Calculated properties

| crystal | space group | system | theory | result | measured |
|---|---|---|---|---|---|
| C₄Br₂F₆Te | C2/c | lattice parameters set to C₄Cl₂F₆Te values | AM05 | computed smallest direct gap 2.413 eV | - |
| LaHgSbS | R-3m | -3.6% biaxial strain in the (0001) plane, other dimensions held | HSE06 hybrid DFT | computed smallest direct gap 0.370 eV | - |
| C₅H₁₃Cl₃N₂Zn | P2₁ | at a pressure of 6 GPa | DD-PBE0 | computed smallest direct gap 8.672 eV | - |
| CdAl₂O₄ | Imma | (001) biaxial strain, ε = +3% | DFT (PBEsol) | computed smallest direct gap 1.787 eV | - |
| LiYNiSn | F4̄3m | - | PBEsol+SOC | computed smallest direct gap 0.911 eV | - |
| Sn₄Se₃Te | - | 2D sheet, ε_biax = +0.75% in plane | HSE06 hybrid DFT | computed smallest direct gap 1.528 eV; hole mass (harmonic mean over directions) 0.204 m_e | - |
| parawollastonite-type CdSiO₃ | - | +2% [010] uniaxial strain | HSE06 hybrid DFT | computed smallest direct gap 4.462 eV | unstrained CdSiO3 (P21/c): band gap 5.1 eV (powder, 10 K, synchrotron UV-VUV luminescence excitation edge) |
| Cs3Rb2CuSbAs | R3m | - | evGW@r²SCAN | computed smallest direct gap 2.309 eV | - |
| MgSn2Se2Te | Fmm2 | - | r2SCAN meta-GGA | computed smallest direct gap 0.417 eV | - |
| rhombohedral Bi2Se3 | R-3m | -1.5% uniaxial strain along [1-100] | rev-vdW-DF2 | computed smallest direct gap 0.194 eV | unstrained Bi2Se3 (trigonal layered, R-3m): band gap 0.2 eV (optical measurement) |
| BaSrPbF₆ | Imm2 | - | GLLB-SC | computed smallest direct gap 8.699 eV | - |
| Al2InAs3 | Cmc21 | - | HSE06 hybrid DFT | computed smallest direct gap 2.003 eV | - |